When strontium calcium fluoride (SrCaF₄) (space group P4/mmm, tetragonal) (calculated at 300 K) is calculated with DFT (r2SCAN), the phononic part of the thermal conductivity for heat flow along the crystallographic a axis is 6.5 W/m-K, the phonon thermal conductivity along b is 6.5 W/m-K and the lattice thermal conductivity along [001] is 4.8 W/m-K. As measured, SrCaF4 (alloy, Fm-3m) has a thermal conductivity of 3.38 W/(m K) (295 K).

When 1T-PtSe2 (space group P-3m1) (at 600 K) is calculated with r2SCAN+rVV10, the phononic part of the thermal conductivity for heat flow along the crystallographic a axis is 26 W/m-K, the phonon thermal conductivity along b is 26 W/m-K and the lattice thermal conductivity along [001] is 1.4 W/m-K.

When beta-cadmium monouranate (calculated at 300 K) is calculated with DFT (r2SCAN), the κ_lat is 9.1 W/m-K, the monoisotopic lattice thermal conductivity is 9.2 W/m-K, the phonon thermal conductivity κph in grains of size 100 nm is 6.4 W/m-K, the phononic thermal diffusivity is 3.8 mm²/s, the isochoric heat capacity per unit volume is 2.38 MJ/(m³ K) and the anharmonic phonon linewidth as a percentage of phonon frequency (weighted by heat capacity) is 2.6.

When SmTaO4 (space group P2/c) (at 600 K) is calculated with DFT (r2SCAN), the κ_lat is 3.8 W/m-K, the monoisotopic lattice thermal conductivity is 3.8 W/m-K, the phonon thermal conductivity κph in grains of size 100 nm is 3.0 W/m-K, the phononic thermal diffusivity is 1.3 mm²/s, the isochoric heat capacity per unit volume is 2.98 MJ/(m³ K) and the anharmonic phonon linewidth as a percentage of phonon frequency (weighted by heat capacity) is 3.9.

When magnesium nickel oxide (Mg₄NiO₅) (space group C2/m, monoclinic) (calculated at 300 K) is calculated with r2SCAN+U, the phononic part of the thermal conductivity for heat flow along the crystallographic a axis is 25 W/m-K, the phonon thermal conductivity along b is 32 W/m-K and the lattice thermal conductivity along [001] is 22 W/m-K.

We ran r2SCAN+rVV10 on Ba₄Fe₂S₄I₅ (space group I4/m, tetragonal) (calculated at 600 K) and found that its κ_lat is 0.51 W/m-K, its monoisotopic lattice thermal conductivity is 0.51 W/m-K, its phonon thermal conductivity κph in grains of size 100 nm is 0.48 W/m-K, its phononic thermal diffusivity is 0.40 mm²/s, its isochoric heat capacity per unit volume is 1.26 MJ/(m³ K) and its anharmonic phonon linewidth as a percentage of phonon frequency (weighted by heat capacity) is 5.4.

We ran DFT (r2SCAN) on lithium calcium aluminium fluoride (LiCAF) (calculated at 300 K) and found that its κ_lat is 4.6 W/m-K, its monoisotopic lattice thermal conductivity is 4.6 W/m-K, its phonon thermal conductivity κph in grains of size 100 nm is 3.6 W/m-K, its phononic thermal diffusivity is 1.6 mm²/s, its isochoric heat capacity per unit volume is 2.86 MJ/(m³ K) and its anharmonic phonon linewidth as a percentage of phonon frequency (weighted by heat capacity) is 3.7. As measured, LiCaAlF6 (P-31c) has a thermal conductivity of 5.5 W/(m K) (single crystal).

We ran DFT (r2SCAN) on Ag₂Zn₂TeO₆ (space group C2/m, monoclinic) (calculated at 300 K) and found that its κ_lat is 5.5 W/m-K, its monoisotopic lattice thermal conductivity is 5.6 W/m-K, its phonon thermal conductivity κph in grains of size 100 nm is 3.6 W/m-K, its phononic thermal diffusivity is 2.3 mm²/s, its isochoric heat capacity per unit volume is 2.37 MJ/(m³ K) and its anharmonic phonon linewidth as a percentage of phonon frequency (weighted by heat capacity) is 4.2.

We ran DFT (r2SCAN) on Zn2SnSiN4 (space group Pmn21) (at 600 K) and found that its κ_lat is 16 W/m-K, its monoisotopic lattice thermal conductivity is 17 W/m-K, its phonon thermal conductivity κph in grains of size 100 nm is 7.1 W/m-K, its phononic thermal diffusivity is 5.1 mm²/s, its isochoric heat capacity per unit volume is 3.17 MJ/(m³ K) and its anharmonic phonon linewidth as a percentage of phonon frequency (weighted by heat capacity) is 1.6.

We ran DFT (r2SCAN) on indium orthovanadate (InVO₄) (space group Pnc2, orthorhombic) (calculated at 300 K) and found that its κ_lat is 5.6 W/m-K, its monoisotopic lattice thermal conductivity is 5.6 W/m-K, its phonon thermal conductivity κph in grains of size 100 nm is 4.0 W/m-K, its phononic thermal diffusivity is 2.1 mm²/s, its isochoric heat capacity per unit volume is 2.69 MJ/(m³ K) and its anharmonic phonon linewidth as a percentage of phonon frequency (weighted by heat capacity) is 2.0.

When t-tellurium (calculated at 300 K) is calculated with r2SCAN+rVV10, the phononic part of the thermal conductivity for heat flow along the crystallographic a axis is 1.2 W/m-K, the phonon thermal conductivity along b is 1.2 W/m-K and the lattice thermal conductivity along [001] is 2.5 W/m-K. Measurements on it find a thermal conductivity of 2 W/(m K) (single crystal, in the basal plane) and a thermal conductivity of 3.3 W/(m K) (single crystal, along c).

We ran DFT (r2SCAN) on SrGeF (space group R3̄m, rhombohedral) (calculated at 600 K) and found that its phononic part of the thermal conductivity for heat flow along the crystallographic a axis is 3.3 W/m-K, its phonon thermal conductivity along b is 3.3 W/m-K and its lattice thermal conductivity along [001] is 3.1 W/m-K.

When Na4IrO4 (space group I4/m) (at 300 K) is calculated with DFT (r2SCAN), the κ_lat is 4.6 W/m-K, the monoisotopic lattice thermal conductivity is 4.6 W/m-K, the phonon thermal conductivity κph in grains of size 100 nm is 3.5 W/m-K, the phononic thermal diffusivity is 1.8 mm²/s, the isochoric heat capacity per unit volume is 2.61 MJ/(m³ K) and the anharmonic phonon linewidth as a percentage of phonon frequency (weighted by heat capacity) is 2.9.

We ran DFT (r2SCAN) on calcium selenate (CaSeO₄) (space group Cmce, orthorhombic) (calculated at 600 K) and found that its κ_lat is 2.0 W/m-K, its monoisotopic lattice thermal conductivity is 2.0 W/m-K, its phonon thermal conductivity κph in grains of size 100 nm is 1.8 W/m-K, its phononic thermal diffusivity is 0.73 mm²/s, its isochoric heat capacity per unit volume is 2.72 MJ/(m³ K) and its anharmonic phonon linewidth as a percentage of phonon frequency (weighted by heat capacity) is 6.0.

When manganese gallium molybdenum oxide (MnGa₂MoO₆) (space group C2/c, monoclinic) (calculated at 300 K) is calculated with r2SCAN+U, the κ_lat is 11 W/m-K, the monoisotopic lattice thermal conductivity is 11 W/m-K, the phonon thermal conductivity κph in grains of size 100 nm is 5.7 W/m-K, the phononic thermal diffusivity is 3.9 mm²/s, the isochoric heat capacity per unit volume is 2.69 MJ/(m³ K) and the anharmonic phonon linewidth as a percentage of phonon frequency (weighted by heat capacity) is 1.5.

When Pt5Se4 (space group P21/c) (at 600 K) is calculated with DFT (r2SCAN) (remark: metallic, and in good metals electrons carry most of the heat; by PBEsol, their part is 33 W/(m K) at 300 K; the lattice part leaves out scattering by electrons, so may be too high), the κ_lat is 4.3 W/m-K, the monoisotopic lattice thermal conductivity is 4.3 W/m-K, the phonon thermal conductivity κph in grains of size 100 nm is 3.0 W/m-K, the phononic thermal diffusivity is 2.0 mm²/s, the isochoric heat capacity per unit volume is 2.18 MJ/(m³ K) and the anharmonic phonon linewidth as a percentage of phonon frequency (weighted by heat capacity) is 1.1.

We ran r2SCAN+rVV10 on MnGa₂TeSe₃ (space group P1, triclinic) (calculated at 300 K) and found that its phononic part of the thermal conductivity for heat flow along the crystallographic a axis is 4.8 W/m-K, its phonon thermal conductivity along b is 4.9 W/m-K and its lattice thermal conductivity along [001] is 6.3 W/m-K.

We ran r2SCAN+U on LTT Nd₂NiO₄ (calculated at 300 K) and found that its κ_lat is 3.5 W/m-K, its monoisotopic lattice thermal conductivity is 3.5 W/m-K, its phonon thermal conductivity κph in grains of size 100 nm is 2.8 W/m-K, its phononic thermal diffusivity is 1.3 mm²/s, its isochoric heat capacity per unit volume is 2.61 MJ/(m³ K) and its anharmonic phonon linewidth as a percentage of phonon frequency (weighted by heat capacity) is 4.3.

When Sr6TeSe2S3 (space group C2/m) (at 300 K) is calculated with r2SCAN+rVV10, the phononic part of the thermal conductivity for heat flow along the crystallographic a axis is 5.0 W/m-K, the phonon thermal conductivity along b is 5.3 W/m-K and the lattice thermal conductivity along [001] is 4.7 W/m-K.

When strontium lanthanum silver selenide (SrLaAgSe₃) (space group Pnma, orthorhombic) (calculated at 300 K) is calculated with r2SCAN+rVV10, the κ_lat is 1.2 W/m-K, the monoisotopic lattice thermal conductivity is 1.3 W/m-K, the phonon thermal conductivity κph in grains of size 100 nm is 0.95 W/m-K, the phononic thermal diffusivity is 0.84 mm²/s, the isochoric heat capacity per unit volume is 1.47 MJ/(m³ K) and the anharmonic phonon linewidth as a percentage of phonon frequency (weighted by heat capacity) is 2.4.

When Sr2Ag(PO4)2 (space group C2/m) (at 600 K) is calculated with DFT (r2SCAN), the phononic part of the thermal conductivity for heat flow along the crystallographic a axis is 1.4 W/m-K, the phonon thermal conductivity along b is 1.4 W/m-K and the lattice thermal conductivity along [001] is 1.1 W/m-K.

We ran r2SCAN+rVV10 on TlBiPo2 (space group R-3m) (at 300 K) and found that its phononic part of the thermal conductivity for heat flow along the crystallographic a axis is 1.2 W/m-K, its phonon thermal conductivity along b is 1.2 W/m-K and its lattice thermal conductivity along [001] is 1.1 W/m-K.

We ran DFT (r2SCAN) on calcium platinum nitride (Ca₂PtN₂) (space group I4/mmm, tetragonal) (calculated at 300 K) and found that its phononic part of the thermal conductivity for heat flow along the crystallographic a axis is 8.7 W/m-K, its phonon thermal conductivity along b is 8.7 W/m-K and its lattice thermal conductivity along [001] is 12 W/m-K.

When barium lanthanum selenide (BaLa₂Se₄) (space group Cmcm, orthorhombic) (calculated at 600 K) is calculated with r2SCAN+rVV10, the phononic part of the thermal conductivity for heat flow along the crystallographic a axis is 0.82 W/m-K, the phonon thermal conductivity along b is 0.70 W/m-K and the lattice thermal conductivity along [001] is 0.59 W/m-K.